Formula; Space group; System; Theory; Remark; Result; measured
Sr₃Ca₃PbS₈; R3̄m; -; DFT (PBEsol); -; E_form -1.76 eV per atom; -
Mn₂CoIn; F4̄3m; (111) biaxial strain, ε = -1%; r2SCAN+rVV10; not the ground state; total magnetic moment per atom 2.04 Bohr magnetons per atom; unstrained Mn2CoIn (F-43m): saturation moment per atom 0.475 μB (polycrystal, 5 K, SQUID)
Mg3ZnO4; P-6m2; +1% uniaxial strain along [11-20]; DFT (r2SCAN); -; "strain energy E_s 0.327 meV per atom; stress along the uniaxial loading direction (positive for tension) 1.010 GPa"; -
ordered ReS₀.₅Te₁.₅; P3̄m1; -; rVV10; doubtful: the cell is unstable against strain in DFT; "elastic stiffness coefficient c11 27.95 GPa; elastic stiffness coefficient c12 46.52 GPa; elastic stiffness coefficient c13 23.85 GPa; elastic stiffness coefficient c33 52.07 GPa; elastic stiffness coefficient c44 11.17 GPa"; -
In₂SnTe₃S₂; P1; -; DFT (PBEsol); -; theoretical bandgap 0.57 eV; -
InAl₄P₃As₂; Imm2; (001) biaxial strain, ε = -3.6%; DFT (PBEsol); without LO-TO splitting; highest Γ-point phonon frequency 462 cm⁻¹; -
GaAl₄N₂As₃; R3m; (0001) biaxial strain, ε = +1.5%; hybrid DFT (HSE06); -; theoretical bandgap 0.00 eV; -
Pd₂Si; Fm3̄m; -; MACE-MPA-0 (machine-learned potential); -; "Hill-averaged shear modulus G_H 44.52 GPa; VRH-averaged elastic modulus E 120.5 GPa; elastic stiffness coefficient c11 203.8 GPa; elastic stiffness coefficient c12 104.1 GPa; elastic stiffness coefficient c44 41.29 GPa; Poisson's ratio (Voigt–Reuss–Hill average) 0.354"; -
NbCu₃; I4/mmm; -; HSEsol; -; "density of states N(E) averaged over approximately E_F ± 0.2 eV 0.243 states/eV per atom; avg. Fermi velocity v_F 5.777 10⁵ m/s"; -
VTe₂; P3̄m1; -; vdW-DF2; without LO-TO splitting; highest Γ-point phonon frequency 217 cm⁻¹; -
Ag₂MnPbSe₄; I4̄2m; -; DFT (PBEsol); doubtful: it relaxed to a cell whose proportions differ from the given one's by over 8%; bulk modulus K 53 GPa; -
MoO2Cl2; Pmc21; -; DFT (LDA); -; highest Gamma-point phonon wavenumber of the calculated cell 979.8 cm⁻¹; -
ZnAg3; Pmmm; -; LAK; -; "density of states N(E) averaged over approximately E_F ± 0.2 eV 0.261 states/eV per atom; avg. Fermi velocity v_F 11.42 10⁵ m/s"; -
Rb₂AlF₆; P3̄m1; fixed K₂AlF₆ cell; WC; -; lowest ω_opt(Γ) (< 0 if imaginary) 65.21 cm⁻¹; -
AgAu₃Al₄; I4mm; -; DFT (PBEsol); -; "density of states N(E) averaged over approximately E_F ± 0.4 eV 0.271 states/eV per atom; highest Gamma-point phonon wavenumber of the calculated cell 325.8 cm⁻¹"; -
Ga₃PSb₂; I4̄m2; external pressure of 1.5 GPa; PET-OMat-S (machine-learned potential); -; V/N 26.0 A^3/atom; -
ordered TiSi₀.₅Sn₀.₅; I4̄m2; -; rSCAN; -; theoretical bandgap 0.00 eV; -
γ-GaSe; -; applied [112̄0]–[11̄00] shear of +1.5%; rVV10; without LO-TO splitting; highest Γ-point phonon frequency 287 cm⁻¹; unstrained GaSe (γ, R3m): highest zone-centre phonon 307.4 cm⁻¹ (single crystal, 298 K, A1 mode, Raman scattering)
Ba₂Er₂O₅; C2/m; (010) biaxial strain, ε = +1.5%; DFT (PBEsol); -; total magnetic moment per atom 0.67 Bohr magnetons per atom; -
PdPbS₄; C2/m; -; r2SCAN+D3(BJ); -; lowest ω_opt(Γ) (< 0 if imaginary) 85.24 cm⁻¹; -
Ag₂Al₂SSe₃; C2; -; DFT (r2SCAN); without LO-TO splitting; highest Γ-point phonon frequency 419 cm⁻¹; -
Sr₂CaSnTe₄; P2/m; -; DFT (PBEsol); -; V/N 33.8 A^3/atom; -
W₃VC₄; Cmm2; -; DFT (PBEsol); -; E_form -0.22 eV per atom; -
Sb₂Se₂Te; R3̄m; applied [112̄0]–[0001] shear of +4.5%; r2SCAN+D3(BJ); -; "strain energy E_s 3.871 meV per atom; σ_shear 0.926 GPa"; -